Calculated properties

With DFT-r2SCAN, we obtain for Ga2AlN3 (Imm2) a lattice parameter a of 3.151 Å, a unit cell dimension b of 9.452 Å and a c-axis lattice parameter of 4.451 Å.
With PBE+D3(BJ), we obtain for Bi2Te3 (R-3m) a lattice parameter a of 4.387 Å, a c-axis lattice parameter of 30.26 Å, a density ρ of 7.908 g/cm³, a ⟨dNN⟩ of 3.104 Å and an average spacing between adjacent layers of 10.09 Å. When Bi2Te3 (R-3m) is measured, a = 4.38 Å (trigonal) and the density is 7.73 g/cm³ (tetradymite).
Calculations on brucite MgH2O2 with PBE+D3(BJ) yield a lattice parameter a of 3.158 Å, a c-axis lattice parameter of 4.603 Å, a density ρ of 2.436 g/cm³, a ⟨dNN⟩ of 1.197 Å and an average spacing between adjacent layers of 4.603 Å. In experiments on it, a = 3.131, c = 4.76 Å (brucite) and the density is 2.4 g/cm³ (brucite, synthetic).
With DFT-PBEsol, we obtain for TaNbO5 (P2_1/m) a lattice parameter a of 3.900 Å, a unit cell dimension b of 3.832 Å, a c-axis lattice parameter of 12.96 Å, a density ρ of 6.069 g/cm³, a ⟨dNN⟩ of 1.889 Å and a cell angle beta (conventional cell) of 90.11 °.
With PBE+D3(BJ), we obtain for As substituting for S (site 3 of 3) in SnSSe (P3m1) (1 in 12) a lattice parameter a of 3.771 Å, a c-axis lattice parameter of 17.49 Å, an avg. dopant–NN distance (3 neighbors) of 2.701 Å and a change in average atomic volume of -0.711 %.
With DFT-PBEsol, we obtain for Cu3VSe4 (P-43m) a lattice parameter a of 5.519 Å. Measurements on it find a = 5.569 Å (powder).
With DFT-PBE, we obtain for TiVO4 (Pmn2_1) a lattice parameter a of 2.903 Å, a unit cell dimension b of 9.272 Å, a c-axis lattice parameter of 4.625 Å, a density ρ of 4.343 g/cm³, a ⟨dNN⟩ of 1.905 Å and a shortest interatomic distance of 1.872 Å.
With DFT-PBEsol, we obtain for InGa2Al3N6 (Cm) a lattice parameter a of 5.551 Å, a unit cell dimension b of 9.602 Å, a c-axis lattice parameter of 5.170 Å, a density ρ of 5.052 g/cm³, a ⟨dNN⟩ of 1.920 Å and a cell angle beta (conventional cell) of 90.05 °.
Calculations on Br substituting for S (site 1 of 4) in MoSSe (Cm) (12.5% Br) with PBE+D3(BJ) yield a lattice parameter a of 25.61 Å, a unit cell dimension b of 3.220 Å, a c-axis lattice parameter of 5.574 Å, an avg. dopant–NN distance (3 neighbors) of 2.642 Å and a change in average atomic volume of 1.146 %.
With DFT-PBEsol, we obtain for YInTeSe (R3m) a lattice parameter a of 4.189 Å and a c-axis lattice parameter of 23.32 Å.
With PBE+D3(BJ), we obtain for In2Ga2S3Se (P3m1) (under +1.5% of biaxial strain in the (0001) plane) a lattice parameter a of 3.821 Å and a c-axis lattice parameter of 15.93 Å.
Calculations on FePdSi4 (R-3m) with DFT-PBEsol yield a lattice parameter a of 3.772 Å, a c-axis lattice parameter of 20.70 Å, a density ρ of 5.366 g/cm³, a ⟨dNN⟩ of 2.313 Å and a shortest interatomic distance of 2.248 Å.